DFT results

PtPdSi4 [P4/mmm, tetragonal] (15 GPa) was studied in r2SCAN, where its volume equals 14.7 Å³ per atom.
Within PBEsol+D3(BJ), InGaAl2N4 [I-42m, tetragonal] (biaxially strained by +1.2% in the (001) plane) is found to have a calculated minimum direct band gap of 1.847 eV.
InAl5PAs5 [Pmm2, orthorhombic] (2 GPa) was studied in HSE06, where its calculated band gap equals 1.93 eV.
Within HSE06, SnSi3 [Pmmn, orthorhombic] (biaxially strained by -2.25% in the (010) plane) is found to have a calculated band gap of 0.53 eV.
SrIn2Se4 [I422] was studied in HSE06, where its calculated band gap equals 2.61 eV.
Sn4SeS5 [Pm] was studied in r2SCAN+D3(BJ), where its Se–neighbour distance averaged over the 3 closest atoms equals 2.709 angstrom and its S–neighbour distance averaged over the 3 closest atoms equals 2.680 angstrom.
InGa6As4Sb3 [Cm, monoclinic] was studied in LDA (remark: doubtful: it includes the strain energy of another functional's geometry), where its formation energy equals -0.18 eV atom⁻¹.
Within r2SCAN, YIn3 [I4/mmm, tetragonal] is found to have a unit-cell edge length a of 4.461 angstrom, a c of 10.07 angstrom, a crystal density of 7.183 g/cc and a mean NN distance of 3.155 angstrom.
NaBaSeF [P4/nmm] was studied in r2SCAN, where its crystal density equals 4.418 g/cc, its mean NN distance equals 2.765 angstrom, its unit-cell edge length a equals 4.437 angstrom, its c equals 9.861 angstrom and its average Se-site bond length (4 nearest neighbors) equals 2.876 angstrom.
Al2AsSb [C222, orthorhombic] was studied in r2SCAN (remark: without LO-TO splitting), where its highest-frequency Γ mode without LO–TO splitting equals 367 cm⁻¹.
wurtzite ZnS [P63mc] (+1% biaxial strain in the (10-10) plane) was studied in CHGNet 0.3.0+D3(BJ) (machine-learned potential), where its volume equals 19.7 Å³ per atom. In experiments on unstrained ZnS (P63mc), the volume is 19.81 Å³/atom (diffraction).
TaGeSi [P4/mmm, tetragonal] was studied in optB88-vdW, where its calculated band gap equals 0.00 eV. In the lab, TaGeSi (phase not stated) shows a band gap of 0 eV (metallic, no gap).
Within mBEEF, Ti5TaAu2 [P-4m2, tetragonal] is found to have a volume of 16.3 Å³ per atom.
Within PBEsol, ZrMoW4 [F-43m, cubic] is found to have a lowest optical phonon frequency at Γ (imaginary shown as negative) of 105.6 cm⁻¹.
SrAgSn [P63/mmc] was studied in MACE-MPA-0 (machine-learned potential), where its Voigt–Reuss–Hill shear modulus equals 19.70 GPa, its Hill Young's modulus E_H equals 49.10 GPa, its C11 equals 74.44 GPa, its C12 equals 29.25 GPa, its C13 equals 21.30 GPa and its C33 equals 30.94 GPa.
Within PBEsol, Li2HgCl4 [I-42m] (at 0.5 GPa) is found to have a static k value of 6.3.